DFT results

Compound; Space group; Method; Remark; Result; experimental value
delafossite silver gallate; R-3m; r2SCANh; -; calculated energy gap 1.89 eV; optical gap = 2.38 eV (optical onset)
C14 NbFe2; -; HSE06+D3; -; magnetic moment 1.65 μ_B/atom; -
B1 Fe1 O4 Pb1; Pnma; vdW-DF3-opt2; in its own antiferromagnetic order; magnetic moment 0.00 μ_B/atom; -
lithium nitrate; R-3c; B3LYP; -; calculated lowest direct bandgap 5.81 eV; -
orthorhombic lithium gallium disulfide; -; HSE06+D3; -; heat of formation -1.20 eV/atom; -
CsCl-type LaAg; Pm-3m; RPBE; -; volume 29.3 Å³ per atom; volume = 26.58 Å³/atom (diffraction)
Ge1 P4 Rb4 S12; C2/c; DFT-PBEsol; -; volume 27.4 Å³ per atom; volume = 27.35 Å³/atom (293 K, diffraction)
luberoite (Pt5Se4); -; r2SCAN-L; -; "lattice parameter a 6.669 Å; cell parameter along the b axis 4.682 Å; unit-cell edge length c 11.333 Å; β angle 101.52 deg"; a = 6.577, b = 4.61, c = 11.122 Å (X-ray diffraction, on the paper's own axes)